Q: What does DFT (r2SCAN) give for CdMnSe2 (P-3m1) (remark: not the ground state)?
A: The calculated Eg is 0.74 eV.

Task: estimate the DFT (r2SCAN) result for C1 Ge2 Si1 (Cm) (uniaxial [001] strain of +4.5%, laterally clamped).
Answer: calculated Eg 0.00 eV

Task: estimate the hybrid DFT (HSE06) result for aluminum nitride (AlN) (P6_3/mmc) (optimized from the NiAs prototype).
Answer: calculated Eg 6.10 eV
In the lab, AlN (P63mc) shows a band gap of 6.02 eV (298 K, direct).

Q: What does hybrid DFT (HSE06) give for Nb1 O8 Sc2 Ta1 (P2)?
A: The calculated Eg is 5.24 eV.

Q: What does DFT (r2SCAN) give for Ge1 Hf2 O8 Si1 (Imm2)?
A: The calculated Eg is 3.16 eV.

Q: What does HSE06@PBE give for Al1 Ga1 O3 (Cm) (+1% equibiaxial strain in (001))?
A: The calculated Eg is 4.65 eV.
In experiments on Al1 Ga1 O3 (alloy, R-3c), the band gap is 6.45 eV (film, XPS energy-loss onset).

Task: estimate the DFT (PBE) result for Ag1 Cu1 Ga2 Se4 (I-4) (-1% equibiaxial strain in (001)).
Answer: calculated Eg 0.17 eV

Q: What does HSE06@PBE give for Ba2SI2 (Ibam) (-3% uniaxial strain along [010])?
A: The calculated Eg is 3.83 eV.

Task: estimate the HSE06@PBE result for Ga2AlP3 (P3m1).
Answer: calculated Eg 2.32 eV

Q: What does HSE06@PBE give for Ca2MgZn3O6 (R3)?
A: The calculated Eg is 3.33 eV.

Task: estimate the DFT (PBEsol) result for Al1 In5 Sb6 (Immm).
Answer: calculated Eg 0.00 eV

Task: estimate the r2SCAN+rVV10 result for silver tantalate (AgTaO3) (R-3c).
Answer: calculated Eg 2.20 eV

Task: estimate the DFT (PBE) result for Mg1 O6 Zn5 (P31m).
Answer: calculated Eg 1.14 eV

Task: estimate the PW91 result for Cl1 H1 Pb1 (P6_3/mmc).
Answer: calculated Eg 0.00 eV

Task: estimate the revPBE result for Fe4Ni (I4/mmm).
Answer: calculated Eg 0.00 eV

Task: estimate the DFT (PBEsol) result for La2 N2 S2 Sn1 (P-6m2).
Answer: calculated Eg 0.00 eV